First-principles data

Pt2AgTe3 in P-3m1, neutral Te-on-Pt antisite (next to 2 Ag and 4 Te), 36-atom cell, from the pure elements by DFT-r2SCAN -> defect formation energy 1.42 eV
CuTeSeCl in P21/c by rVV10 -> volume 26.0 Å³/atom
cubic Laves phase Co₂Ta by DFT (LDA) -> density of states within about 0.4 eV of the Fermi level 1.507 states/eV per atom, spin polarisation near the Fermi level -9.14 %, largest spin moment on one atom 0.300 μB
rhombohedral Co₈Ge₅Si₃ in R3, no. 146, neutral antisite cobalt on the germanium sublattice (Co_{Ge}) (site 3 of 3), 32-atom cell by optPBE-vdW -> density of states within about 0.4 eV of the Fermi level 0.660 states/eV per atom, spin polarisation near the Fermi level -24.91 %, net spin moment of the cell 5.034 μB, largest spin moment on one atom 1.691 μB
hexagonal AlAuCa(101̄0) surface in P6̄2m, no. 189, 6.2 Å film by SOGGA -> surface energy 1.04 J/m2
LaPdAg2In4 in R-3m by DFT-PBEsol -> energy of formation -0.34 eV/atom
BiSbSeTe2 in Cm, Cd substituting for Bi (next to 3 Se and 3 Te), 1 in 6 by vdW-DF -> computed widest gap near the Fermi level 0.662 eV, computed gap between filled and empty levels 0.000 eV
La3As2S in Immm, (010) surface, 9.0 Å film by DFT-r2SCAN -> mean distance to the nearest neighbour 2.983 Å, distance between the film's outermost nuclei 6.200 Å, shortest distance between two atoms 2.933 Å
A15 PdV₃, cadmium substituting for vanadium (Cd_{V}), 1 in 24 by MACE-MPA-0 (machine-learned potential) -> substitution energy 1.09 eV
orthorhombic CrInCuS₄ in Imma, no. 74, iron substituting for copper (Fe_{Cu}), 1 in 4 by DFT-r2SCAN -> lattice constant a 7.144 Å, lattice constant b 7.289 Å, lattice constant c 10.30 Å, mean distance from the doped site to its 4 nearest neighbours 2.286 Å, change in volume per atom 0.933 %
hexagonal Ba₃Sb₂P in P6̄2m, no. 189, tin substituting for antimony (Sn_{Sb}), 25% Sn by mBEEF -> net spin moment of the cell 1 μB, largest spin moment on one atom 0.242 μB
hexagonal In₃FeSc₃Ge₂ in P6̄2m, no. 189 by DFT-r2SCAN -> density of states within about 0.2 eV of the Fermi level 0.280 states/eV per atom
monoclinic Ga₄InN₅ in Cm, no. 8, silicon substituting for gallium (Si_{Ga}) (site 3 of 4), 1 in 12 by DFT-r2SCAN -> computed widest gap near the Fermi level 1.415 eV, computed gap between filled and empty levels 0.000 eV; vs measured: Ga4InN5 (alloy, P63mc): band gap = 2.58 eV (film, 51 nm, band-edge photoluminescence peak)
Mg14CrGa in P-6m2 by PBEsol+DMFT -> largest lasting moment of a d shell in the paramagnet 4.085 μB, largest instantaneous moment of a d shell 4.179 μB
cubic Sc₆Mg₂N in Fm3̄m, no. 225, neutral antisite magnesium on the scandium sublattice (Mg_{Sc}), 36-atom cell, from the pure elements by r2SCAN+D3(BJ)-ATM -> defect formation energy 0.50 eV
α-KB₃H₈, gallium substituting for boron (Ga_{B}) (4-fold site), 1 in 12 by DFT-HSE06 -> computed widest gap near the Fermi level 7.099 eV, computed gap between filled and empty levels 7.099 eV
monoclinic GaCu₄Te₅ in Cm, no. 8, neutral antisite gallium on the copper sublattice (Ga_{Cu}) (site 1 of 4), 30-atom cell, from the pure elements by SevenNet-0 (machine-learned potential) -> defect formation energy -0.85 eV
Au14CuIn in Amm2, neutral Au vacancy (site 1 of 7), 32-atom cell, from the pure elements by DFT-r2SCAN -> defect formation energy 0.44 eV
cubic BiAgFr₂Cl₆ in Fm3̄m, no. 225, magnesium substituting for bismuth (Mg_{Bi}), 1 in 4 by DFT-r2SCAN (remark: doubtful: a reported test of magnetic order or of stability may not show what is said of it) -> substitution energy -1.78 eV
tetragonal CuPt₄Co₃(110) surface in P4/mmm, no. 123, 5.7 Å film by r2SCAN+rVV10 -> work function 5.18 eV
rhombohedral La₈AsTe₄S₃ in R3̄m, no. 166, neutral antisite tellurium on the sulfur sublattice (Te_{S}), 32-atom cell, from the pure elements by DFT-r2SCAN -> defect formation energy 1.48 eV
orthorhombic Al₂ZnPt₃Zr₃(010) surface in Amm2, no. 38, 18.3 Å film by DFT-HSE06 (remark: doubtful: it includes the strain energy of another functional's geometry) -> surface energy 2.20 J/m2
tetragonal Ir₃HfY₂ in P4/mmm, no. 123, neutral antisite hafnium on the yttrium sublattice (Hf_{Y}), 24-atom cell, from the pure elements by r2SCAN+SOC (remark: doubtful: it includes the strain energy of another functional's geometry) -> defect formation energy 0.06 eV
triclinic ZrHf₂C₃ in P1̄, no. 2, scandium substituting for zirconium (Sc_{Zr}), 1 in 4 by r2SCAN+SOC -> density of states within about 0.4 eV of the Fermi level 0.165 states/eV per atom